crystal	symmetry	system	experiment	functional	remark	computed band gap [eV]
BeP2Si	Amm2, No. 38	-	-	HSE06	-	0.71
Au2Ni	C2/m, No. 12	at 4 GPa	-	HSE06	-	0.00
Ti3Pt2NiSi3	P3m1	-1% uniaxial strain along [11-20]	-	B3PW91	-	1.75
rubidium orthosilicate	P-1, No. 2	-2% uniaxial strain along [100]	-	HSE06@PBE	-	4.36
BaCoO6SrV	F-43m, No. 216	-	-	HSE06	-	2.64
AsBa2GaPd6	R-3m, No. 166	-	-	HSE06	doubtful	0.21
CaGa2Se2Te2	Cccm, No. 66	+1.2% biaxial strain in the (001) plane	-	HSE06	-	1.76
AgIn2MnTe4	I-42m, No. 121	-	-	r2SCAN	-	0.00
HfPt2S2Se4	P3m1, No. 156	at 0.5 GPa	-	HSE06+D3	-	0.62
SnSrZn4	F-43m, No. 216	-	-	HSE06	-	0.00
zirconium triselenide	Cmcm, No. 63	-	ZrSe3 (ZrSe3 type, P21/m): optical gap = 1.2 eV (optical absorption)	optB88-vdW	-	0.41
Al3As2In3P4	P3m1, No. 156	-	-	DD-r2SCANH	-	1.86
Nb3Ru	Pm-3n, No. 223	-	-	r2SCAN	-	0.00
PbTe	Pm-3m	-	PbTe (rock salt, Fm-3m): band gap = 0.31 eV (300 K)	r2SCAN+SOC	-	0.00
FrRbK2Cl4	P2/m	on the lattice of CsRbK2Cl4	-	WC	-	4.67
germanium selenide	I4/mmm, No. 139	-	GeSe (Pnma): band gap = 1.0 eV (single crystal, optical absorption)	HSE06	doubtful	0.30